DFT results

Ba3Lu4O9 (space group R3)
functional: optB88-vdW
calculated energy gap: 3.58 eV
measured: band gap 5.64 eV (powder, diffuse reflectance)

HfTi2Sb (space group Cmcm), (010) surface, 10.0 Å film
functional: MS1
mean density of states in a window of roughly ±0.2 eV centred on EF: 1.012 states/eV per atom

La2RuPt3P4 (space group P-4m2)
functional: hybrid DFT (HSE06)
mean density of states in a window of roughly ±0.4 eV centred on EF: 0.291 states/eV per atom

inverse perovskite Ba3PbO (space group Pm-3m), Sb substituting for Pb, 1 in 7
functional: hybrid DFT (HSE06)
remark: doubtful: it includes the strain energy of another functional's geometry
substitutional energy: -0.85 eV

CaCo2Si2, (100) surface slab, ~10 Å thick, outermost Co replaced by Ni
functional: DFT (r2SCAN)
calculated energy gap: 0.00 eV

AgAu5Zn3Ga6 (space group P-62m), small pair separation
functional: DFT (PBEsol)
mean density of states in a window of roughly ±0.4 eV centred on EF: 0.356 states/eV per atom
pair interaction energy (negative = attractive): 0.040 eV

SrCaSe2S2 (space group Pnc2)
functional: mBEEF
formation energy: -1.48 eV/atom

CaMgNiGe2 (space group I-4m2), Sr_Ca, site fraction 1/5
functional: PET-OMAD-S (machine-learned potential)
substitutional energy: 0.11 eV